(001) α-cristobalite SiO<sub>2</sub> surface, thickness t = 7.1 Å by GGA-PBE → ⟨d<sub>NN</sub>⟩ 1.588 Å, vertical distance between the film's topmost and bottommost nuclei 6.270 Å, minimum interatomic distance 1.523 Å
(10-10) hcp Ru surface (space group No. 194), thickness t = 7.0 Å by PET-OMat-S (machine-learned potential) → surface energy per unit area 2.8 J m⁻²
Ta<sub>3</sub>Ge<sub>5</sub>Si (space group No. 5), neutral Ge vacancy (next to 5 Ge and 5 Ta), 27-atom supercell, referenced to the pure elements by GGA-PBE → formation enthalpy 1.2 eV
(010) In<sub>2</sub>AlAs<sub>3</sub> surface (space group No. 9), thickness t = 6.4 Å by GGA-PBE → ⟨d<sub>NN</sub>⟩ 2.533 Å, vertical distance between the film's topmost and bottommost nuclei 4.845 Å, minimum interatomic distance 2.460 Å
CsReN2F2 (space group C2/c) by GGA-PBEsol → ΔE<sub>f</sub> -1.1 eV atom⁻¹
WSeS (space group No. 187), P on the S site, 1/8 substitution by GFN1-xTB (tight binding) → theoretical max. energy gap near E<sub>F</sub> 0.735 eV, theoretical occupied-unoccupied gap 0.000 eV; vs experiment: WSeS (P3m1): optical gap = 1.84 eV (film, 1 layer, photoluminescence band centre)
Na3As-type Na<sub>3</sub>Sb by LAK → theoretical max. energy gap near E<sub>F</sub> 1.155 eV, theoretical occupied-unoccupied gap 1.155 eV; vs experiment: band gap = 1.1 eV (hexagonal, Na3As type, n-type)
Ga3As2Sb (space group Imm2), (010) surface, 6.2 Å film by PET-OMAD-S (machine-learned potential) → surface energy per unit area 0.7 J m⁻²
Sb<sub>2</sub>SeTe<sub>2</sub> (space group No. 160) by r2SCAN+D3(BJ) → unit-cell parameter a 4.195 Å, c-axis length 30.14 Å, crystal density 6.266 g cm⁻³, ⟨d<sub>NN</sub>⟩ 2.948 Å, avg. interlayer spacing 10.05 Å
Zr<sub>4</sub>CN<sub>3</sub> (space group No. 221) by GGA-PBE → average volume per atom 12 Å³/atom
TaSi<sub>3</sub>C<sub>4</sub> (space group No. 156) by GGA-PBEsol → bulk modulus 216 GPa
Ti7NbC4 (space group R3m) by SevenNet-l3i5 (machine-learned potential) → elastic stiffness coefficient c<sub>44</sub> 63.86 GPa